Compound	Symmetry	Case	Functional	Remark	Result	observed
orthorhombic TaW2ZrSe8 (tantalum tungsten zirconium selenide)	#25	-	PBE+D3(BJ)	-	formation energy per atom -0.7 eV per atom	-
CsCl-type iron monoaluminide	-	(110) surface, slab thickness = 8.2 Å	PBE	-	magnetic moment per atom 0.7 μB per atom	-
monoclinic MoVS3Te	#6	2D sheet, number of layers: 1	PBE+D3(BJ)	-	formation energy per atom -0.7 eV per atom	-
L10 NiFe	P4/mmm	(110) surface, 5.3 Å film	PBEsol	doubtful	spin polarisation of the electronic states near the Fermi level -66.42 %	-
monoclinic Th3B2C3	#10	(110) surface, slab thickness = 13.0 Å	PBEsol	-	⟨dNN⟩ 2.021 Å; geometric slab thickness excluding atomic radii 11.02 Å; minimum atomic pair distance r_min 1.448 Å	-
rhombohedral GeSi7	#146	Ga_Ge center, on 1 of 4 sublattice sites	PBEsol	-	lattice parameter along the a axis 9.428 Å; c-axis lattice parameter 5.727 Å; average distance from the dopant site to its 4 nearest neighbors 2.442 Å; relative change in mean atomic volume 0.000 %	-
CaMnSi	P4/nmm	-	PBE	-	average DOS within approximately ±0.2 eV of the Fermi level 0.730 states/eV per atom; spin polarisation of the electronic states near the Fermi level -15.60 %; largest local spin magnetic moment μ_spin 2.111 μB	ordered moment = 3.27 μB (powder, for Mn, neutron diffraction)
Bi4Sb2Te9	C2/m	sheet, 1 layer	PBEsol+D3(BJ)	-	ionization potential 5.0 eV	-
In6TeS5	-	2D sheet	PBEsol	doubtful	CBM depth below vacuum 4.3 eV	-
Mo3Al	Immm	(010) surface, 8.8 Å film	r²SCAN	doubtful: it includes the strain energy of another functional's geometry	surface energy 2.6 J/m2	-
tetragonal Pb4SSe3	#123	(110) surface, slab thickness = 15.1 Å	PBEsol	-	surface energy 0.3 J/m2	-
Mg2Cd3SeTe4	Cm	(010) surface, 6.9 Å film	SevenNet-l3i5 (machine-learned potential)	-	surface energy 0.3 J/m2	-